Relaxed structures from a DFT study of interstitial C in Sb2S3 (Pnma)

They can include metastable forms and reference structures, such as a clean host or a free molecule. Learned potentials proposed many of the starting structures, and made any amorphous part.

A periodic cell (CS36Sb24, charge +2), relaxed in r2SCAN+rVV10 with forces of up to 0.19 eV/Å left:
61
Lattice="0 0 -11.2231 0 -11.4668 0 -11.522 0 0" pbc="T T T"
C -3.86 -9.355 -10.797
Sb -9.649 -6.969 -10.491
Sb -5.788 -6.771 -10.502
Sb -1.981 -6.749 -10.489
S -9.604 -1.419 -10.101
S -5.789 -1.436 -10.038
S -1.909 -1.425 -10.039
S -5.386 -9.212 -9.768
S -2.339 -9.212 -9.779
S -9.633 -9.248 -9.522
Sb -3.84 -2.551 -8.764
Sb -11.485 -2.524 -8.792
Sb -7.718 -2.531 -8.796
S -7.639 -6.374 -8.737
S -0.094 -6.38 -8.739
S -3.858 -6.191 -8.697
S -11.482 -0.524 -7.265
S -7.691 -0.527 -7.265
S -3.829 -0.522 -7.269
Sb -7.648 -8.341 -7.126
Sb -0.028 -8.35 -7.118
Sb -3.838 -8.221 -7.126
S -9.577 -3.437 -6.493
S -5.749 -3.436 -6.517
S -1.887 -3.43 -6.519
S -9.595 -7.193 -6.016
S -5.77 -7.132 -5.889
S -1.901 -7.141 -5.875
Sb -9.58 -1.173 -5.515
Sb -5.742 -1.172 -5.528
Sb -1.903 -1.17 -5.525
Sb -11.483 -4.548 -4.753
Sb -3.804 -4.531 -4.782
Sb -7.643 -4.554 -4.749
S -3.881 -9.956 -4.609
S -7.718 -9.913 -4.551
S -0.021 -9.906 -4.548
S -3.815 -2.277 -3.784
S -11.51 -2.303 -3.746
S -7.647 -2.312 -3.735
Sb -5.777 -8.814 -3.361
Sb -1.981 -8.813 -3.361
Sb -9.631 -8.804 -3.226
S -9.57 -5.239 -3.01
S -5.709 -5.205 -3.013
S -1.899 -5.209 -3.021
S -5.872 -10.982 -1.953
S -1.86 -10.988 -1.972
S -9.622 -10.919 -1.785
Sb -9.566 -3.218 -1.492
Sb -5.737 -3.201 -1.492
Sb -1.864 -3.222 -1.483
S -7.691 -8.018 -1.002
S -0.032 -8.021 -1.016
S -3.863 -8.116 -0.876
Sb -3.87 -11.433 -0.524
S -11.489 -4.308 -0.203
S -7.633 -4.287 -0.207
S -3.801 -4.285 -0.201
Sb -7.721 -10.309 -0.068
Sb -0.034 -10.311 -0.086

A periodic cell (CS36Sb24, charge +4), relaxed in r2SCAN+rVV10 with forces of up to 0.19 eV/Å left:
61
Lattice="0 0 -11.2231 0 -11.4668 0 -11.522 0 0" pbc="T T T"
Sb -7.758 -10.243 -11.186
Sb -2.031 -6.511 -10.722
Sb -9.741 -6.961 -10.54
Sb -5.872 -6.93 -10.525
S -9.564 -1.543 -10.059
S -5.753 -1.502 -10.13
S -2.025 -1.217 -10
S -9.667 -9.247 -9.563
S -5.837 -9.197 -9.556
S -1.991 -9.819 -9.158
C -2.498 -11.407 -8.916
S -3.795 -6.368 -8.866
S -0.198 -6.411 -8.873
Sb -3.914 -2.72 -8.875
Sb -7.613 -2.642 -8.862
S -7.774 -6.238 -8.797
Sb -11.335 -2.669 -8.549
S -3.622 -0.358 -7.708
S -7.65 -0.536 -7.363
Sb -7.722 -8.229 -7.291
S -11.465 -0.528 -7.301
Sb -3.867 -8.316 -7.108
Sb -0.039 -8.334 -7.087
S -9.614 -3.377 -6.668
S -5.614 -3.349 -6.665
S -1.895 -3.413 -6.566
S -9.673 -7.116 -5.992
S -5.804 -7.108 -5.995
S -1.939 -7.144 -5.928
Sb -9.541 -1.05 -5.664
Sb -5.906 -1.207 -5.483
Sb -1.764 -1.232 -5.387
Sb -3.766 -4.547 -4.851
Sb -11.409 -4.573 -4.848
S -0.053 -9.987 -4.659
S -3.917 -9.942 -4.672
Sb -7.586 -4.628 -4.664
S -7.76 -9.977 -4.609
S -11.488 -2.24 -3.866
S -7.606 -2.21 -3.925
S -3.79 -2.308 -3.784
Sb -1.987 -8.878 -3.376
Sb -5.837 -8.831 -3.418
Sb -9.656 -8.9 -3.323
S -1.85 -5.182 -3.095
S -9.527 -5.048 -3.073
S -5.727 -5.17 -3.027
S -1.981 -10.988 -1.951
S -9.676 -10.96 -1.853
S -5.812 -10.921 -1.935
Sb -1.856 -3.107 -1.74
Sb -5.754 -3.098 -1.471
Sb -9.555 -3.023 -1.273
S -7.749 -8.045 -1.076
S -3.828 -7.979 -1.06
S -0.195 -8.084 -0.947
Sb -3.99 -10.334 -0.345
S -11.511 -4.196 -0.281
S -3.744 -4.139 -0.288
Sb -0.029 -10.418 -0.175
S -7.645 -4.287 -0.242

A periodic cell (CS36Sb24), relaxed in r2SCAN+rVV10 with forces of up to 0.37 eV/Å left:
61
Lattice="0 0 -11.2231 0 -11.4668 0 -11.522 0 0" pbc="T T T"
Sb -9.559 -6.858 -10.491
Sb -5.727 -6.875 -10.475
Sb -1.873 -6.854 -10.477
S -6.166 -1.343 -10.268
S -9.755 -1.332 -10.232
S -1.852 -1.35 -10.049
S -9.598 -9.112 -9.473
S -5.746 -9.142 -9.484
S -1.894 -9.123 -9.5
Sb -4.568 -3.092 -9.313
Sb -7.935 -2.597 -9.136
C -3.231 -1.488 -9.056
Sb -11.486 -2.607 -8.947
S -3.789 -6.251 -8.714
S -11.508 -6.196 -8.721
S -7.647 -6.216 -8.719
S -3.579 -0.505 -7.696
S -11.467 -0.58 -7.328
S -7.792 -0.611 -7.339
Sb -3.792 -8.272 -7.168
Sb -11.478 -8.223 -7.198
Sb -7.644 -8.244 -7.203
S -1.92 -3.476 -6.551
S -5.764 -3.509 -6.54
S -9.608 -3.483 -6.407
S -9.555 -7.129 -5.932
S -5.716 -7.15 -5.933
S -1.886 -7.141 -5.911
Sb -5.892 -1.25 -5.652
Sb -1.989 -1.161 -5.718
Sb -9.655 -1.129 -5.618
Sb -7.67 -4.588 -4.825
Sb -11.511 -4.543 -4.83
Sb -3.806 -4.546 -4.806
S -7.677 -9.996 -4.583
S -3.853 -10.026 -4.601
S -0.003 -9.989 -4.578
S -7.563 -2.257 -3.859
S -3.845 -2.288 -3.795
S -0.009 -2.318 -3.732
Sb -9.602 -8.895 -3.302
Sb -5.758 -8.905 -3.328
Sb -1.931 -8.915 -3.335
S -9.548 -5.191 -3.047
S -5.737 -5.206 -3.018
S -1.945 -5.156 -2.988
S -9.591 -10.909 -1.791
S -5.763 -10.914 -1.777
S -1.914 -10.914 -1.779
Sb -5.811 -3.106 -1.696
Sb -1.836 -3.013 -1.734
Sb -9.624 -3.141 -1.603
S -11.499 -7.955 -1.049
S -3.834 -8.001 -1.02
S -7.663 -7.949 -1.036
S -11.511 -4.169 -0.304
S -7.698 -4.246 -0.279
S -3.82 -4.107 -0.291
Sb -3.851 -10.253 -0.021
Sb -7.692 -10.228 -0.048
Sb -0.013 -10.214 -0.028

A periodic cell (CS36Sb24, charge -2), relaxed in r2SCAN+rVV10 with forces of up to 0.24 eV/Å left:
61
Lattice="0 0 -11.2231 0 -11.4668 0 -11.522 0 0" pbc="T T T"
Sb -11.52 -10.26 -11.209
Sb -7.676 -10.25 -11.188
Sb -3.833 -10.219 -10.984
Sb -5.55 -7.027 -10.488
Sb -2.093 -7.039 -10.509
Sb -9.584 -6.829 -10.232
S -5.81 -1.506 -10.155
S -1.931 -1.502 -10.158
S -9.63 -1.489 -10.145
S -9.591 -9.159 -9.409
S -5.819 -9.167 -9.237
S -1.843 -9.17 -9.24
Sb -7.718 -2.624 -8.891
Sb -3.864 -2.579 -8.906
Sb -0.016 -2.604 -8.882
S -11.43 -6.198 -8.563
S -7.738 -6.202 -8.558
S -3.829 -6.228 -8.61
S -7.684 -0.571 -7.414
S -3.86 -0.543 -7.405
S -0.032 -0.549 -7.409
Sb -3.817 -8.258 -7.12
Sb -11.484 -8.225 -7.121
Sb -7.67 -8.232 -7.129
S -9.6 -3.444 -6.626
S -5.76 -3.449 -6.616
S -1.938 -3.441 -6.613
S -5.745 -7.166 -5.841
S -1.895 -7.153 -5.845
S -9.58 -7.213 -5.704
Sb -1.938 -1.161 -5.651
Sb -5.805 -1.17 -5.645
Sb -9.623 -1.107 -5.616
Sb -11.486 -4.53 -4.877
Sb -7.722 -4.538 -4.889
Sb -3.844 -4.538 -4.842
S -7.801 -10.261 -4.603
S -11.441 -10.236 -4.605
S -3.863 -10.018 -4.552
S -7.696 -2.261 -3.898
S -3.848 -2.272 -3.869
S -0.005 -2.261 -3.892
Sb -9.613 -9.072 -3.423
Sb -1.932 -8.923 -3.262
Sb -5.789 -8.921 -3.239
S -9.602 -5.166 -3.108
S -5.81 -5.147 -3.131
S -1.872 -5.147 -3.121
S -3.859 -7.624 -1.968
S -9.602 -10.99 -1.659
S -5.636 -10.857 -1.617
S -2.036 -10.857 -1.626
Sb -9.592 -3.164 -1.557
Sb -5.76 -3.176 -1.563
Sb -1.892 -3.174 -1.564
S -7.596 -8.023 -0.95
S -0.071 -8.02 -0.951
C -3.831 -8.102 -0.291
S -11.498 -4.305 -0.324
S -7.677 -4.304 -0.326
S -3.828 -4.313 -0.325

A periodic cell (CS36Sb24, charge -1, atomic moments summing to 0.6 μB), relaxed in r2SCAN+rVV10 with forces of up to 0.12 eV/Å left:
61
Lattice="0 0 -11.2231 0 -11.4668 0 -11.522 0 0" pbc="T T T"
Sb -7.689 -10.257 -11.217
Sb -0.009 -10.254 -11.211
Sb -3.846 -10.245 -11.004
Sb -2.091 -7.001 -10.462
Sb -5.589 -7.004 -10.419
Sb -9.587 -6.841 -10.278
S -9.629 -1.464 -10.152
S -5.811 -1.486 -10.158
S -1.931 -1.491 -10.156
S -9.6 -9.166 -9.445
S -5.789 -9.185 -9.264
S -1.858 -9.175 -9.28
Sb -7.715 -2.598 -8.902
Sb -3.866 -2.57 -8.905
Sb -0.014 -2.586 -8.892
S -11.435 -6.205 -8.586
S -7.718 -6.228 -8.595
S -3.824 -6.224 -8.593
S -7.693 -0.559 -7.4
S -3.86 -0.543 -7.393
S -0.025 -0.544 -7.396
Sb -7.673 -8.257 -7.123
Sb -3.81 -8.286 -7.115
Sb -11.472 -8.233 -7.14
S -9.603 -3.444 -6.612
S -5.759 -3.448 -6.612
S -1.937 -3.446 -6.615
S -5.746 -7.177 -5.863
S -1.87 -7.186 -5.837
S -9.563 -7.204 -5.744
Sb -9.621 -1.152 -5.621
Sb -5.802 -1.177 -5.643
Sb -1.939 -1.175 -5.646
Sb -11.498 -4.533 -4.857
Sb -7.717 -4.54 -4.868
Sb -3.844 -4.538 -4.846
S -7.792 -10.197 -4.564
S -3.861 -10.032 -4.564
S -11.466 -10.178 -4.542
S -7.699 -2.263 -3.884
S -3.851 -2.275 -3.87
S -0.004 -2.262 -3.882
Sb -9.608 -9.007 -3.353
Sb -1.914 -8.97 -3.282
Sb -5.794 -8.948 -3.272
S -9.602 -5.174 -3.098
S -5.802 -5.156 -3.122
S -1.878 -5.149 -3.115
S -3.843 -7.612 -1.943
S -9.597 -10.974 -1.68
S -5.648 -10.871 -1.642
S -2.035 -10.884 -1.646
Sb -5.762 -3.178 -1.56
Sb -1.897 -3.172 -1.553
Sb -9.594 -3.171 -1.548
S -7.578 -8.008 -0.955
S -0.092 -8.017 -0.976
C -3.829 -8.104 -0.312
S -11.501 -4.301 -0.311
S -7.673 -4.303 -0.314
S -3.828 -4.309 -0.314

A periodic cell (CS36Sb24, charge +1, atomic moments summing to 0.5 μB), relaxed in r2SCAN+rVV10 with forces of up to 0.49 eV/Å left:
61
Lattice="0 0 -11.2231 0 -11.4668 0 -11.522 0 0" pbc="T T T"
Sb -9.562 -6.856 -10.486
Sb -5.734 -6.882 -10.479
Sb -1.87 -6.862 -10.489
S -9.763 -1.368 -10.166
S -6.078 -1.38 -10.24
S -1.913 -1.341 -10.022
S -9.595 -9.113 -9.478
S -5.745 -9.132 -9.481
S -1.891 -9.12 -9.501
Sb -4.605 -3.197 -9.303
Sb -7.896 -2.553 -9.038
Sb -0.016 -2.601 -8.861
C -3.216 -1.583 -8.929
S -11.505 -6.186 -8.723
S -7.652 -6.201 -8.723
S -3.782 -6.247 -8.716
S -3.606 -0.531 -7.657
S -7.752 -0.562 -7.366
S -11.506 -0.555 -7.326
Sb -3.794 -8.259 -7.169
Sb -11.483 -8.207 -7.204
Sb -7.648 -8.227 -7.217
S -5.746 -3.483 -6.564
S -1.933 -3.475 -6.563
S -9.621 -3.444 -6.514
S -9.557 -7.131 -5.923
S -5.719 -7.147 -5.927
S -1.887 -7.14 -5.9
Sb -5.864 -1.231 -5.642
Sb -1.907 -1.193 -5.63
Sb -9.622 -1.117 -5.642
Sb -0.009 -4.546 -4.873
Sb -7.689 -4.578 -4.836
Sb -3.828 -4.557 -4.82
S -7.681 -10.022 -4.589
S -3.85 -10.03 -4.603
S -0.006 -10.01 -4.579
S -7.593 -2.237 -3.905
S -3.857 -2.295 -3.8
S -0.033 -2.275 -3.839
Sb -9.599 -8.918 -3.312
Sb -5.761 -8.918 -3.342
Sb -1.929 -8.917 -3.335
S -5.767 -5.199 -3.052
S -9.575 -5.132 -3.083
S -1.921 -5.147 -3.024
S -9.588 -10.916 -1.776
S -5.754 -10.919 -1.774
S -1.918 -10.919 -1.776
Sb -5.819 -3.098 -1.717
Sb -1.827 -3.028 -1.735
Sb -9.598 -3.13 -1.543
S -11.497 -7.964 -1.04
S -7.662 -7.958 -1.024
S -3.83 -7.995 -1.023
S -11.511 -4.172 -0.307
S -7.701 -4.242 -0.301
S -3.816 -4.106 -0.336
Sb -11.519 -10.21 -0.024
Sb -7.681 -10.225 -0.043
Sb -3.836 -10.247 -0.037

A periodic cell (CS36Sb24, charge +3, atomic moments summing to 0.5 μB), relaxed in r2SCAN+rVV10 with forces of up to 0.17 eV/Å left:
61
Lattice="0 0 -11.2231 0 -11.4668 0 -11.522 0 0" pbc="T T T"
Sb -7.748 -10.247 -11.194
Sb -9.753 -6.967 -10.542
Sb -5.872 -6.92 -10.51
Sb -2.054 -6.709 -10.51
S -9.567 -1.549 -10.068
S -5.763 -1.492 -10.129
S -2.023 -1.178 -10.02
S -9.669 -9.246 -9.558
S -5.83 -9.187 -9.549
S -1.952 -9.781 -9.161
C -2.469 -11.374 -8.915
Sb -7.617 -2.657 -8.867
Sb -3.909 -2.696 -8.903
S -7.775 -6.253 -8.792
S -3.901 -6.26 -8.759
S -0.125 -6.343 -8.791
Sb -11.354 -2.664 -8.581
S -3.588 -0.338 -7.697
S -7.667 -0.54 -7.379
Sb -7.723 -8.241 -7.263
S -11.467 -0.534 -7.307
Sb -3.886 -8.273 -7.132
Sb -0.011 -8.316 -7.093
S -9.625 -3.384 -6.676
S -5.604 -3.329 -6.689
S -1.891 -3.42 -6.561
S -9.639 -7.124 -5.956
S -5.825 -7.118 -5.963
S -1.932 -7.147 -5.937
Sb -9.547 -1.055 -5.66
Sb -5.917 -1.184 -5.513
Sb -1.769 -1.226 -5.399
Sb -11.418 -4.571 -4.857
Sb -3.763 -4.541 -4.853
S -3.919 -9.93 -4.661
Sb -7.586 -4.613 -4.684
S -7.762 -10.017 -4.631
S -0.056 -9.993 -4.647
S -11.491 -2.25 -3.864
S -7.604 -2.196 -3.949
S -3.79 -2.304 -3.794
Sb -1.992 -8.867 -3.369
Sb -5.845 -8.84 -3.397
Sb -9.652 -8.922 -3.322
S -1.858 -5.201 -3.106
S -9.514 -5.048 -3.084
S -5.735 -5.151 -3.034
S -1.982 -10.984 -1.96
S -9.642 -10.991 -1.863
S -5.836 -10.95 -1.931
Sb -1.869 -3.164 -1.699
Sb -5.752 -3.089 -1.462
Sb -9.552 -3.03 -1.288
S -3.912 -7.987 -1.185
S -7.753 -8.043 -1.064
S -0.116 -8.092 -1.031
Sb -3.991 -10.292 -0.376
S -11.492 -4.23 -0.296
S -3.768 -4.185 -0.282
Sb -0.011 -10.396 -0.212
S -7.639 -4.291 -0.236

A periodic cell (CS36Sb24, charge +3, atomic moments summing to 0.6 μB), relaxed in r2SCAN+rVV10 with forces of up to 0.17 eV/Å left:
61
Lattice="0 0 -11.2231 0 -11.4668 0 -11.522 0 0" pbc="T T T"
Sb -5.764 -6.98 -10.531
Sb -9.635 -6.936 -10.436
Sb -1.867 -6.93 -10.411
S -1.952 -1.522 -10.168
S -9.639 -1.511 -10.146
S -5.79 -1.525 -10.076
S -5.768 -9.27 -9.537
S -9.506 -9.176 -9.316
S -2.027 -9.174 -9.333
Sb -0.031 -2.631 -8.996
Sb -3.79 -2.624 -8.753
S -11.519 -6.307 -8.712
S -7.62 -6.272 -8.711
S -3.916 -6.292 -8.694
Sb -7.791 -2.62 -8.739
Sb -7.836 -8.391 -7.436
Sb -3.669 -8.416 -7.425
S -7.721 -0.551 -7.356
S -3.836 -0.558 -7.357
S -0.038 -0.666 -7.345
Sb -11.507 -8.392 -7.14
S -9.587 -3.484 -6.59
S -1.972 -3.488 -6.57
S -5.774 -3.398 -6.631
S -9.589 -7.266 -5.97
S -1.909 -7.284 -5.972
S -5.734 -6.904 -5.869
Sb -9.651 -1.185 -5.571
Sb -1.923 -1.174 -5.578
Sb -5.79 -1.164 -5.546
Sb -7.771 -4.484 -4.981
Sb -3.743 -4.461 -4.959
Sb -11.52 -4.679 -4.69
S -0.043 -10.072 -4.615
S -7.69 -10.041 -4.542
S -3.899 -10.022 -4.533
C -5.728 -7.047 -4.21
S -7.663 -2.309 -3.859
S -0.012 -2.349 -3.854
S -3.903 -2.3 -3.833
Sb -9.619 -8.949 -3.381
Sb -1.965 -8.934 -3.364
S -5.812 -5.773 -3.151
Sb -5.787 -9.087 -3.142
S -9.584 -5.251 -3.098
S -1.933 -5.25 -3.088
S -9.656 -11.015 -1.82
S -1.887 -11.021 -1.826
S -5.787 -11.25 -1.66
Sb -9.576 -3.22 -1.561
Sb -1.94 -3.217 -1.547
S -7.683 -8.156 -1.063
S -3.894 -8.158 -1.101
Sb -5.758 -2.894 -1.041
S -0.01 -8.087 -0.842
S -7.64 -4.368 -0.336
S -3.87 -4.363 -0.319
S -11.511 -4.331 -0.311
Sb -0.021 -10.481 -0.193
Sb -7.681 -10.401 -0.011
Sb -3.892 -10.398 -0.046

A periodic cell (CS36Sb24), relaxed in r2SCAN+rVV10 with forces of up to 0.11 eV/Å left:
61
Lattice="0 0 -11.2231 0 -11.4668 0 -11.522 0 0" pbc="T T T"
Sb -9.633 -6.932 -10.463
Sb -5.845 -6.901 -10.493
Sb -1.976 -6.913 -10.442
S -9.631 -1.475 -10.267
S -5.854 -1.477 -10.188
S -1.967 -1.393 -10
S -9.64 -9.189 -9.477
S -5.777 -9.192 -9.51
S -1.953 -9.19 -9.48
Sb -7.758 -2.722 -9.179
Sb -11.464 -2.501 -8.846
S -7.696 -6.34 -8.714
S -3.866 -6.256 -8.706
S -0.026 -6.269 -8.697
Sb -3.936 -2.539 -8.75
S -7.785 -0.685 -7.424
S -11.445 -0.466 -7.385
S -4.047 -0.47 -7.421
Sb -7.604 -8.42 -7.247
Sb -3.829 -8.291 -7.205
Sb -0.025 -8.329 -7.236
S -5.695 -3.477 -6.578
S -1.856 -3.297 -6.594
S -9.62 -3.491 -6.518
S -9.528 -7.348 -6.002
S -5.763 -7.227 -5.938
S -1.943 -7.196 -5.933
Sb -5.859 -1.16 -5.651
Sb -9.593 -1.128 -5.65
Sb -1.969 -1.01 -5.583
Sb -11.102 -4.944 -5.127
Sb -3.606 -4.347 -4.924
Sb -7.382 -4.651 -4.783
S -7.719 -10.093 -4.557
S -3.897 -10.023 -4.559
S -0.077 -10.005 -4.576
S -3.854 -2.102 -3.954
S -7.706 -2.393 -3.841
S -0.283 -1.784 -3.773
C -0.181 -3.546 -3.562
Sb -9.641 -8.978 -3.287
Sb -5.827 -8.938 -3.313
Sb -1.986 -8.883 -3.321
S -9.446 -5.589 -3.19
S -5.595 -5.193 -3.069
S -1.6 -4.571 -3.088
Sb -10.04 -3.468 -1.986
S -9.623 -10.989 -1.77
S -5.795 -10.956 -1.772
S -1.966 -10.902 -1.781
Sb -5.827 -3.197 -1.493
Sb -2.06 -2.867 -1.119
S -7.726 -8.043 -0.997
S -3.868 -8.025 -1.036
S -0.008 -8.032 -1.032
S -7.576 -4.359 -0.257
S -3.841 -4.303 -0.249
S -0.166 -4.239 -0.2
Sb -0.024 -10.295 -0.057
Sb -7.701 -10.324 -0.014
Sb -3.882 -10.271 -0.032

A periodic cell (CS36Sb24, atomic moments summing to 1.2 μB), relaxed in r2SCAN+rVV10 with forces of up to 0.25 eV/Å left:
61
Lattice="0 0 -11.2231 0 -11.4668 0 -11.522 0 0" pbc="T T T"
Sb -7.67 -10.272 -11.181
Sb -3.87 -10.27 -11.159
Sb -0.002 -10.279 -11.182
Sb -5.758 -6.894 -10.363
Sb -9.547 -6.846 -10.364
Sb -1.953 -6.844 -10.354
S -9.628 -1.512 -10.254
S -1.945 -1.517 -10.251
S -5.79 -1.476 -10.242
S -5.758 -9.155 -9.364
S -9.598 -9.133 -9.416
S -1.909 -9.133 -9.406
Sb -0.021 -2.692 -9.05
Sb -7.693 -2.589 -8.985
Sb -3.868 -2.588 -8.979
S -11.513 -6.117 -8.7
S -7.7 -6.245 -8.597
S -3.805 -6.244 -8.6
S -0.009 -0.681 -7.544
S -7.688 -0.558 -7.469
S -3.855 -0.554 -7.468
Sb -11.495 -8.226 -7.271
Sb -7.678 -8.326 -7.084
Sb -3.783 -8.315 -7.082
S -9.593 -3.521 -6.699
S -5.759 -3.453 -6.672
S -1.93 -3.529 -6.711
S -5.736 -7.193 -5.881
S -1.849 -7.221 -5.852
S -9.616 -7.234 -5.847
Sb -9.621 -1.227 -5.763
Sb -1.932 -1.237 -5.762
Sb -5.776 -1.188 -5.683
S -0.048 -10.3 -5.283
Sb -11.514 -4.58 -4.936
Sb -7.667 -4.58 -4.924
Sb -3.839 -4.583 -4.93
S -7.755 -9.985 -4.501
S -3.812 -10.002 -4.483
S -7.678 -2.304 -3.951
S -3.846 -2.308 -3.955
S -0.006 -2.302 -3.969
C -0.032 -9.464 -3.888
Sb -5.781 -8.942 -3.311
S -9.588 -5.204 -3.171
S -5.753 -5.224 -3.162
S -1.92 -5.214 -3.172
Sb -1.931 -8.767 -3.056
Sb -9.652 -8.744 -3.077
S -9.589 -10.879 -1.702
S -5.768 -10.928 -1.705
S -1.94 -10.893 -1.68
Sb -9.578 -3.186 -1.651
Sb -5.742 -3.215 -1.654
Sb -1.915 -3.199 -1.656
S -11.519 -8.003 -0.967
S -7.626 -7.978 -0.876
S -3.892 -7.984 -0.871
S -11.5 -4.314 -0.427
S -7.664 -4.318 -0.385
S -3.818 -4.32 -0.38

A periodic cell (CS36Sb24, charge +3, atomic moments summing to 0.6 μB), relaxed in r2SCAN+rVV10 with forces of up to 0.50 eV/Å left:
61
Lattice="0 0 -11.2231 0 -11.4668 0 -11.522 0 0" pbc="T T T"
Sb -9.618 -6.948 -10.516
Sb -1.978 -6.91 -10.453
Sb -5.717 -6.909 -10.393
S -9.601 -1.474 -10.055
S -5.749 -1.472 -10.146
S -1.931 -1.458 -10.137
S -9.612 -9.238 -9.539
S -5.869 -9.163 -9.361
S -1.835 -9.146 -9.326
Sb -3.834 -2.59 -8.965
S -7.753 -6.28 -8.684
S -3.857 -6.282 -8.711
S -11.465 -6.248 -8.716
Sb -7.587 -2.581 -8.736
Sb -0.087 -2.572 -8.728
Sb -7.533 -8.408 -7.397
Sb -0.17 -8.367 -7.444
S -3.83 -0.618 -7.33
S -7.645 -0.518 -7.332
S -0.006 -0.514 -7.332
Sb -3.843 -8.383 -7.141
S -5.768 -3.451 -6.572
S -9.58 -3.366 -6.608
S -1.873 -3.449 -6.571
S -5.759 -7.261 -5.975
S -1.927 -7.237 -5.99
S -9.542 -6.906 -5.867
Sb -5.704 -1.155 -5.561
Sb -1.914 -1.155 -5.553
Sb -9.577 -1.127 -5.527
Sb -0.062 -4.458 -4.957
Sb -7.567 -4.419 -4.954
Sb -3.818 -4.635 -4.692
S -3.873 -10.036 -4.627
S -0.002 -9.982 -4.559
S -7.736 -9.988 -4.516
C -9.48 -7.013 -4.198
S -11.476 -2.28 -3.84
S -7.7 -2.261 -3.821
S -3.825 -2.315 -3.834
Sb -5.786 -8.889 -3.372
Sb -1.927 -8.905 -3.387
S -9.59 -5.69 -3.167
Sb -9.603 -9.026 -3.125
S -5.751 -5.215 -3.078
S -1.874 -5.212 -3.088
S -5.73 -10.979 -1.833
S -1.97 -10.975 -1.835
S -9.633 -11.193 -1.67
Sb -5.754 -3.192 -1.532
Sb -1.863 -3.183 -1.546
S -7.77 -8.14 -1.154
S -11.519 -8.101 -1.078
Sb -9.564 -2.841 -1.016
S -3.847 -8.041 -0.856
S -11.442 -4.32 -0.309
S -7.685 -4.319 -0.275
S -3.795 -4.298 -0.3
Sb -3.87 -10.427 -0.198
Sb -7.732 -10.358 -0.038
Sb -0.013 -10.354 -0.038

A periodic cell (CS36Sb24), relaxed in r2SCAN+rVV10 with forces of up to 0.20 eV/Å left:
61
Lattice="0 0 -11.2231 0 -11.4668 0 -11.522 0 0" pbc="T T T"
Sb -5.886 -7.013 -10.551
Sb -9.665 -6.907 -10.512
Sb -2.004 -6.918 -10.429
S -9.588 -1.453 -10.185
S -1.916 -1.458 -10.214
S -5.754 -1.447 -10.185
S -5.752 -9.274 -9.665
S -9.644 -9.225 -9.656
S -1.962 -9.241 -9.631
Sb -3.819 -2.565 -8.954
Sb -7.67 -2.561 -8.918
Sb -11.509 -2.546 -8.916
S -7.736 -6.326 -8.819
S -0.006 -6.319 -8.816
S -3.632 -6.343 -8.452
S -3.783 -0.56 -7.406
S -11.509 -0.53 -7.41
S -7.649 -0.548 -7.399
Sb -0.017 -8.359 -7.211
Sb -7.859 -8.277 -7.051
C -3.254 -7.396 -7.138
Sb -4.589 -8.927 -6.799
S -9.593 -3.431 -6.651
S -5.727 -3.452 -6.621
S -1.885 -3.436 -6.616
S -1.924 -7.136 -6.087
S -9.765 -7.104 -5.984
S -6.215 -7.052 -5.739
Sb -9.56 -1.173 -5.641
Sb -5.744 -1.189 -5.626
Sb -1.871 -1.159 -5.649
Sb -3.773 -4.568 -4.882
Sb -11.455 -4.531 -4.867
Sb -7.606 -4.556 -4.844
S -0.027 -9.939 -4.652
S -7.738 -10.034 -4.642
S -3.835 -9.902 -4.611
S -11.483 -2.272 -3.876
S -3.81 -2.308 -3.894
S -7.647 -2.243 -3.883
Sb -9.667 -8.936 -3.37
Sb -5.896 -8.871 -3.256
Sb -1.88 -8.787 -3.181
S -9.56 -5.207 -3.107
S -5.727 -5.186 -3.112
S -1.885 -5.208 -3.121
S -5.805 -10.988 -1.906
S -9.583 -10.947 -1.877
S -1.939 -10.944 -1.948
Sb -9.546 -3.186 -1.596
Sb -5.708 -3.175 -1.578
Sb -1.87 -3.203 -1.571
S -3.87 -8.082 -1.188
S -0.015 -8.079 -1.175
S -7.62 -8.022 -1.064
S -11.459 -4.296 -0.338
S -7.621 -4.291 -0.33
S -3.794 -4.308 -0.313
Sb -3.868 -10.333 -0.152
Sb -7.715 -10.364 -0.104
Sb -0.06 -10.299 -0.079

A periodic cell (CS36Sb24), relaxed in r2SCAN+rVV10 with forces of up to 0.11 eV/Å left:
61
Lattice="0 0 -11.2231 0 -11.4668 0 -11.522 0 0" pbc="T T T"
Sb -0.038 -10.243 -11.18
Sb -3.878 -10.264 -11.044
Sb -9.704 -6.877 -10.392
Sb -2.194 -6.928 -10.426
Sb -5.824 -6.968 -10.262
S -5.793 -1.468 -10.155
S -1.917 -1.467 -10.151
S -9.61 -1.447 -10.156
S -9.622 -9.172 -9.473
S -5.78 -9.234 -9.321
S -1.878 -9.145 -9.314
Sb -7.699 -2.577 -8.903
Sb -3.85 -2.554 -8.901
Sb -0.001 -2.567 -8.897
S -7.691 -6.279 -8.628
S -11.427 -6.186 -8.596
S -3.892 -6.229 -8.575
S -7.681 -0.555 -7.38
S -11.52 -0.539 -7.379
S -3.841 -0.537 -7.38
Sb -11.458 -8.224 -7.202
Sb -7.673 -8.329 -7.056
Sb -3.807 -8.324 -7.104
S -5.742 -3.452 -6.604
S -1.912 -3.455 -6.608
S -9.584 -3.447 -6.597
S -5.739 -7.203 -5.86
S -9.517 -7.181 -5.798
S -1.867 -7.219 -5.839
Sb -9.594 -1.167 -5.617
Sb -5.772 -1.19 -5.627
Sb -1.92 -1.188 -5.642
Sb -7.71 -4.544 -4.855
Sb -11.499 -4.535 -4.841
Sb -3.833 -4.537 -4.841
S -7.797 -10.138 -4.561
S -3.876 -10.041 -4.585
S -11.51 -10.118 -4.519
S -11.506 -2.27 -3.863
S -7.677 -2.273 -3.864
S -3.835 -2.278 -3.861
Sb -9.616 -8.962 -3.283
Sb -1.923 -9.016 -3.345
Sb -5.805 -8.931 -3.298
S -9.584 -5.189 -3.086
S -5.768 -5.179 -3.102
S -1.863 -5.147 -3.106
S -3.807 -7.573 -1.937
S -9.61 -10.958 -1.708
S -5.667 -10.867 -1.675
S -2.028 -10.878 -1.671
Sb -9.571 -3.185 -1.543
Sb -5.74 -3.196 -1.549
Sb -1.884 -3.168 -1.541
S -7.634 -8.014 -0.973
S -0.067 -8.004 -0.973
C -3.752 -8.12 -0.384
S -11.48 -4.294 -0.294
S -7.645 -4.315 -0.293
S -3.801 -4.303 -0.288
Sb -7.714 -10.286 -0.023
